Calculated properties

With r2SCAN meta-GGA, we obtain for LiTaIr2 in Fm-3m, no. 225 a volume per atom of 14.3 Å³/atom.
Calculations on TaNbO4Cl2 in P21/m with r2SCAN+rVV10 yield a volume per atom of 15.8 Å³/atom.
With r2SCAN+U, we obtain for FeO(OH) in Fdd2, no. 43 a volume per atom of 8.2 Å³/atom. In experiments on FeO(OH) (Cmc21), the volume is 9.31 Å³/atom (diffraction).
Calculations on SrRhAl4Si2 in P4/mmm, no. 123 (treated as non-magnetic) with r2SCAN meta-GGA yield a volume per atom of 18.4 Å³/atom.